Calculated properties

BLYP run on LaScTa₂O₈ [Cm], uniaxial strain ε = -2% along [100] (remark: doubtful) finished: mean electron effective mass = 1.54 m_e
PET-OMat-S (machine-learned potential) run on SrCaCr₂O₅ [Pmmm] (remark: not the ground state) finished: volume = 12.9 Å³/atom
GGA-PBEsol run on CuAu-I-type PtMn, -1% (110) biaxial strain (remark: not the ground state) finished: volume = 14.3 Å³/atom; vs observed: unstrained PtMn (P4/mmm): volume 14.66 Å³/atom (diffraction)
HSE06@PBE run on PbO [Pmn2₁], +1.5% equibiaxial strain in (010), other strain components zero finished: calculated smallest direct gap = 2.769 eV; vs observed: unstrained PbO (P4/nmm): smallest direct gap 2.84 eV (300 K, optical absorption)
PET-OMat-S (machine-learned potential) run on Ta₃MoC₄ [Pm-3m] finished: longitudinal speed of sound in a polycrystal = 6.619 km/s, transverse speed of sound in a polycrystal = 3.741 km/s, elastic Debye temperature = 556.5 K
revTPSS run on AlVSi₂S₂ [P4mm] (remark: doubtful: it includes the strain energy of another functional's geometry) finished: formation energy = -0.38 eV/atom
GGA-PBE run on high-temperature clinoenstatite (MgSiO3) [C2/c], +1% uniaxial strain along [100] (remark: without LO-TO splitting) finished: highest zone-center phonon frequency = 1030 cm-1; vs observed: unstrained MgSiO3 (R-3): highest zone-centre phonon 802 cm⁻¹ (powder, 293 K, Raman spectroscopy)
GGA-PBE run on Mg₆ZnS₇ [R-3m], -0.75% (0001) biaxial strain finished: lattice constant a = 3.660 Å, lattice constant c = 63.41 Å, density = 2.951 g/cm³, mean distance to the nearest neighbour = 2.593 Å, shortest distance from S to its first shell of neighbours = 2.561 Å, longest distance from S to its first shell of neighbours = 2.610 Å
rev-vdW-DF2 run on TaWO₄ [I-4m2] finished: density of states within about 0.2 eV of the Fermi level = 0.232 states/eV per atom
GGA-PBE run on CuGaAsBr [I212121], +2.25% shear strain between [100] and [010] finished: mean distance to the nearest neighbour = 2.435 Å, shortest distance from As to its first shell of neighbours = 2.348 Å, longest distance from As to its first shell of neighbours = 2.436 Å
GGA-PBE run on CrSb₂ [Fdd2] finished: lattice constant a = 12.05 Å, lattice constant b = 13.83 Å, lattice constant c = 6.640 Å, density = 7.098 g/cm³, mean distance to the nearest neighbour = 2.699 Å; vs observed: CrSb2 (loellingite, Pnnm): density 7.24 g/cm³
GGA-PBE run on InMnF₄ [P-43m] (remark: not the ground state) finished: net magnetic moment = 0.69 μB/atom
GGA-PBE run on LiGaAsCl [I2₁2₁2₁], -1% (010) biaxial strain finished: strain normal to the (010) plane = 0.802 %
GGA-PBE run on ZnGePAs [I2₁2₁2₁], uniaxial [010] strain of +2%, laterally clamped finished: calculated smallest direct gap = 0.406 eV
r2SCAN+D3(BJ) run on TaMo₂ReS₈ [Pmm2], -1.5% equibiaxial strain in (010), other strain components zero finished: energy relative to the unstrained cell = 7.789 meV/atom, mean in-plane stress, positive in tension = -4.609 GPa
GGA-PBE run on PdCuPtSn [F-43m] finished: density of states within about 0.2 eV of the Fermi level = 0.414 states/eV per atom, mean Fermi velocity = 8.467 10⁵ m/s
r²SCAN run on EuCdZnP₂ [P3m1] (remark: doubtful) finished: density of states within about 0.2 eV of the Fermi level = 0.194 states/eV per atom, spin polarisation near the Fermi level = 95.53 %
LDA run on ordered Mg₀.₅Zn₀.₅O [P4/mmm], -2.25% (100) biaxial strain finished: energy relative to the unstrained cell = 12.41 meV/atom, mean in-plane stress, positive in tension = -9.099 GPa
GGA-PBEsol run on CaMgPt₃O₈ [R3m] (remark: doubtful) finished: hole mass (harmonic mean over directions) = 6.914 m_e
r²SCAN run on ordered In₀.₅Ga₀.₅Se, sheet finished: mean in-plane Young's modulus of the sheet = 62.80 N/m
PBE0@PBE run on ordered CdSe₀.₅Te₀.₅ [P3m1], +3% (0001) biaxial strain finished: calculated smallest direct gap = 1.505 eV
HSE run on ordered Ti₀.₅Zr₀.₅O₂ [Cmmm], in the unit cell of HfZrO₄ finished: calculated band gap = 3.33 eV; vs observed: unstrained Ti0.5Zr0.5O2 (alloy, Pbcn): band gap 3.65 eV (diffuse reflectance at room temperature)
LDA run on BiSbS₃, sheet (remark: doubtful) finished: ionization energy = 6.23 eV
Stillinger-Weber (force field) run on CdHgSeTe [R3m], +1% biaxial strain in the (0001) plane finished: lowest optical phonon at the zone centre (negative if imaginary) = 52.03 cm⁻¹
r²SCAN run on Pb3CdSn2Se6 [Cmmm] finished: volume = 27.8 Å³/atom
r²SCAN run on HfZrTiN₃ [C2/m], +0.5% (001) biaxial strain finished: density of states within about 0.4 eV of the Fermi level = 0.305 states/eV per atom, energy relative to the unstrained cell = 0.788 meV/atom, mean in-plane stress, positive in tension = 2.421 GPa
LDA run on GaAl₂N₃ [C222], at 7.5 gigapascals finished: mean electron effective mass = 0.37 m_e
MACE-MPA-0 (machine-learned potential) run on YScLa2O6 [P-3m1] finished: volume = 16.8 Å³/atom
GGA-PBE run on LiSbF₆ [R-3] finished: volume = 15.4 Å³/atom
GGA-PBE run on MnP-type FeP [Pnma], +2.25% shear strain between [010] and [001] finished: largest spin moment on one atom = 0.713 μB; vs observed: unstrained FeP (Pnma): ordered moment 0.37 μB (for Fe, 4.2 K, Fe II site)
rev-vdW-DF2 run on MnAsTe₃ [C2/m] finished: volume = 27.3 Å³/atom
r²SCAN run on AuGaOTe [R3m], at 2 gigapascals finished: volume = 18.6 Å³/atom